{"formula": "intermetallic Ir5InGa4", "sg": "P4/mmm", "xc": "r2SCAN", "cell volume per atom [Å3/atom]": 14}
{"formula": "Mo2InGaO8", "sg": "C2", "xc": "PBEsol", "remark": "doubtful", "cell volume per atom [Å3/atom]": 11}
{"formula": "Cu4AlGa3Te8 (copper aluminum gallium telluride)", "sg": "C2", "xc": "r2SCAN", "cell volume per atom [Å3/atom]": 27}
{"formula": "BaSrTa2Ir2", "sg": "P4mm", "xc": "PBEsol", "cell volume per atom [Å3/atom]": 26}
{"formula": "Pb3Te2Br2", "sg": "P-1", "xc": "r2SCAN", "cell volume per atom [Å3/atom]": 38}
{"formula": "CrFeCo4", "sg": "P-1", "xc": "MEAM (force field)", "cell volume per atom [Å3/atom]": 11}
{"formula": "ZrFe4Si2 (zirconium iron silicide)", "sg": "P4_2/mnm", "xc": "HISS", "remark": "doubtful", "cell volume per atom [Å3/atom]": 14}
{"formula": "intermetallic Ti2MoCo", "sg": "P4/mmm", "xc": "r2SCAN", "cell volume per atom [Å3/atom]": 15}
{"formula": "MgZnPbSnTe4", "sg": "P2/m", "xc": "r2SCAN", "cell volume per atom [Å3/atom]": 29}
{"formula": "Mg3HfZr2N6", "sg": "C2/m", "xc": "PBEsol", "cell volume per atom [Å3/atom]": 11}
{"formula": "Ni2Co5Ru3", "sg": "Amm2", "xc": "SevenNet-l3i5 (machine-learned potential)", "cell volume per atom [Å3/atom]": 12}
{"formula": "SrAuAs (strontium gold arsenide)", "sg": "I4_1md", "xc": "r2SCAN", "cell volume per atom [Å3/atom]": 25}
{"formula": "Ga4Al2As5P", "sg": "C222", "xc": "PBEsol", "cell volume per atom [Å3/atom]": 22}
{"formula": "PrFe2Si2", "sg": "I4/mmm", "experimental value": "volume 16.21 Å³/atom (diffraction)", "xc": "PBEsol", "cell volume per atom [Å3/atom]": 15}
{"formula": "MgSnN2 (magnesium tin nitride)", "sg": "Pna2_1", "xc": "PET-OMAD-S (machine-learned potential)", "cell volume per atom [Å3/atom]": 14}
{"formula": "β-PbO2", "sg": "P42/mnm", "experimental value": "volume 13.88 Å³/atom (diffraction)", "xc": "r2SCAN", "cell volume per atom [Å3/atom]": 14}